Computed values

| formula | symmetry | case | measured | method | remark | result |
|---|---|---|---|---|---|---|
| LaPdP | No. 194 | (11-20) surface plane, 6.3-Å-thick slab | - | HSE | - | conduction band minimum below the vacuum level 3.23 eV |
| Cu2SiSeTe2 | Cmc21 | - | - | GGA-PBEsol | doubtful: the gap is so narrow that the bands may be inverted | hole eff. mass (directional harmonic avg.) 0.470 m₀ |
| Sc2VO5 | No. 82 | niobium atom occupying a vanadium lattice site (Nb_V) (4-fold site), 1-in-5 replacement | - | r²SCAN | - | total spin magnetic moment of the cell 5 μ_B; maximum site-projected spin moment 1.013 μ_B |
| U2AsN2 | No. 164 | - | ordered moment = 1.6 μB (for U, 4 K, neutron diffraction) | AM05+SOC | - | density of states within about 0.4 eV of the Fermi energy 1.421 states/eV per atom; maximum site-projected spin moment 0.976 μ_B; maximum on-site orbital magnetic moment (absolute value) 1.535 μ_B |
| Hf3S2SeTe3 | No. 157 | ultrathin sheet, N = 2 layers | - | optB88-vdW | doubtful | E_vac − E_VBM 4.87 eV |
| InClBr2 | No. 5 | ultrathin sheet, 1-layer slab | - | HSEsol | - | calculated direct band gap 4.478 eV |
| ordered Ga0.5Al1.5NP | No. 8 | (010) surface plane, 6.9-Å-thick slab | - | HSE | - | calculated direct band gap 2.394 eV |
| TaWS4 | No. 187 | neutral tungsten monovacancy (V_W), simulation box of 24 atoms | - | LDA | - | density of states within about 0.4 eV of the Fermi energy 0.639 states/eV per atom |
| Sc4FeZn3 | No. 123 | - | - | GGA-PBEsol | - | lowest zone-center optical phonon frequency (negative if imaginary) 74.97 cm⁻¹ |
| CrGe | P6/mmm | (10-10) surface, 14.3 Å film | - | HSE | doubtful: it includes the strain energy of another functional's geometry | surface energy 1.85 J/m2 |
| Ba3ZrCr2O9 | P-3m1 | neutral Li interstitial, 30-atom cell | - | GGA-PBEsol | - | density of states within about 0.4 eV of the Fermi energy 0.322 states/eV per atom; spin polarisation near the Fermi level 98.91 %; total spin magnetic moment of the cell 9 μ_B; maximum site-projected spin moment 1.916 μ_B |
| SrMgAu5 | No. 119 | - | - | r²SCAN | - | density of states within about 0.4 eV of the Fermi energy 0.316 states/eV per atom |
| ordered CaAu2In0.5Al1.5 | No. 115 | neutral indium-on-gold antisite (In_Au) (site 1 of 3), simulation box of 30 atoms | - | GGA-PBEsol | - | density of states within about 0.4 eV of the Fermi energy 0.406 states/eV per atom |
| Ca4Cu3Zn | Pmm2 | neutral Cu interstitial, 32-atom cell | - | HSE | - | density of states within about 0.4 eV of the Fermi energy 0.475 states/eV per atom |
| BaNi2Sn2O7 | No. 139 | - | - | r²SCAN | not the ground state | maximum site-projected spin moment 1.695 μ_B |
| SrAu10Al2 | No. 2 | palladium atom occupying a gold lattice site (Pd_Au) (next to 2 Al, 7 Au and 1 Sr), 1-in-20 replacement | - | r²SCAN | - | substitution energy -0.44 eV |
| ordered Cs0.5K0.5NaTe | No. 164 | (10-10) surface plane, 13.9-Å-thick slab | - | r²SCAN | - | surface energy 0.52 J/m2 |
| ZrCuGa | No. 62 | - | - | GGA-PBEsol | - | lowest zone-center optical phonon frequency (negative if imaginary) 78.08 cm⁻¹ |
| InAl5As6 | Pm | - | - | PET-MAD-S 1.6 (machine-learned potential) | - | bulk modulus 65 GPa |
| NbRhPtPd | No. 119 | neutral rhodium monovacancy (V_Rh), 32-atom cell, chemical potentials of the pure elements | - | GGA-PBEsol | - | defect formation energy 2.19 eV |
| ordered In0.4Ga0.6As0.6Sb0.4 | No. 8 | neutral indium-on-gallium antisite (In_Ga) (next to 3 As and 1 Sb), simulation box of 30 atoms | - | r²SCAN | - | mean radial shift ⟨Δr⟩ of the defect's first neighbours (negative if inward) 0.135 Å; maximum change in position of a host atom 0.142 Å |
| Sr4Sn2Bi5 | No. 2 | neutral bismuth monovacancy (V_Bi) (site 3 of 3), simulation box of 33 atoms | - | HSE | - | density of states within about 0.4 eV of the Fermi energy 0.359 states/eV per atom |
| ordered Cd0.5Zn0.5S0.8Se0.2 | No. 8 | neutral zinc monovacancy (V_Zn) (site 5 of 5), simulation box of 40 atoms | - | GGA-PBEsol | doubtful: the moment doesn't fit the electron count, so bands are partly filled on this k-mesh | calculated widest DOS gap near the Fermi level EF 1.184 eV; calculated electronic gap between occupied and empty levels 0.000 eV |
| As2S5 | No. 43 | tellurium atom occupying a sulfur lattice site (Te_S) (next to 2 As), 3.33% Te doping | undoped As2S5 (amorphous): optical gap = 2.2 eV (optical absorption edge) | HSE | - | calculated widest DOS gap near the Fermi level EF 2.864 eV; calculated electronic gap between occupied and empty levels 2.864 eV |